DFT results

trigonal CdHgSeTe in #156 | revPBE+D3(BJ) | bulk modulus: 45 GPa
tetragonal NbRu2Al in #123 | PET-OMAD-S (machine-learned potential) | bulk modulus: 222 GPa
cubic NbN | DFT-PBE | bulk modulus: 310 GPa; vs measured: bulk modulus = 319 GPa (on a polycrystal)
tetragonal Li2Ag2SeTe in #99 | PBE+D3 | bulk modulus: 37 GPa
orthorhombic TaSbO5 in #38 | SevenNet-l3i5 (machine-learned potential) | bulk modulus: 178 GPa
orthorhombic Sn3SiO8 in #71 | MACE-MPA-0 (machine-learned potential) | bulk modulus: 188 GPa
cubic VNiSi in #216 | MACE-MPA-0 (machine-learned potential) | bulk modulus: 168 GPa
rhombohedral Pb3Ge2Te5 in #166 | PET-OMat-S (machine-learned potential) | bulk modulus: 44 GPa
trigonal In3GaSb4 in #156 | PET-OMAD-S (machine-learned potential) | bulk modulus: 42 GPa
tetragonal Ti2CoCu in #99 | PET-OMat-S (machine-learned potential) | bulk modulus: 137 GPa
orthorhombic Sr2HfZrO6 in #25 | MACE-MPA-0 (machine-learned potential) | bulk modulus: 142 GPa
monoclinic WMo7N8 in #10 | SevenNet-0 (machine-learned potential) | bulk modulus: 338 GPa
Ag3BiS3 in R3c | PET-OMat-S (machine-learned potential) | bulk modulus: 22 GPa
monoclinic Zr2As3NS12 in #6 | PET-MAD-S 1.6 (machine-learned potential) | bulk modulus: 21 GPa
hexagonal HfMoN2 in #187 | DFT-PBE | bulk modulus: 239 GPa
2H-CuInO2 | vdW-DF2 | bulk modulus: 100 GPa